IrAgCu<sub>2</sub> (P4/mmm) was studied in r²SCAN, where its volume equals 13.7 Å³ per atom.
Cs<sub>2</sub>Pt<sub>3</sub>Te<sub>4</sub> (Fmmm) was studied in PBEsol, where its volume equals 32.9 Å³ per atom.
Within r²SCAN, ScGaAlN3 (I4mm) (+1.6% uniaxial strain along [001]) is found to have a volume of 9.9 Å³ per atom.
defect chalcopyrite CdIn<sub>2</sub>Te<sub>4</sub> (I-4) (at 3 gigapascals) was studied in PET-MAD-S 1.6 (machine-learned potential), where its volume equals 32.9 Å³ per atom. Measurements on CdIn2Te4 (I-4) at ambient pressure find a volume of 34.10 Å³/atom (diffraction).
Within r2SCAN+rVV10+SOC, ScMo<sub>2</sub>B<sub>4</sub> (Immm) is found to have a volume of 9.9 Å³ per atom.
SrMgZn<sub>2</sub>Ge<sub>2</sub> (P-3m1) (biaxially strained by -2.4% in the (0001) plane) was studied in r2SCAN+rVV10, where its volume equals 19.9 Å³ per atom.
A15 Cr<sub>3</sub>Pt was studied in r²SCAN, where its volume equals 12.5 Å³ per atom. As measured, it has a volume of 13.03 Å³/atom (diffraction).
Within MACE-MPA-0 (machine-learned potential), InGa4P5 (R3m) (+1% uniaxial strain along [0001]) is found to have a volume of 22.2 Å³ per atom.
SrCaN<sub>2</sub>H (P-1) was studied in PBEsol, where its volume equals 15.7 Å³ per atom.
Within PBEsol, C14 ZrAl<sub>2</sub> (P6<sub>3</sub>/mmc) is found to have a volume of 17.3 Å³ per atom.
Within PET-OMAD-S (machine-learned potential), AgCu2Zn4 (I4/mmm) is found to have a volume of 13.7 Å³ per atom.
Zr2N2O (I4/mmm) was studied in r²SCAN, where its volume equals 17.8 Å³ per atom.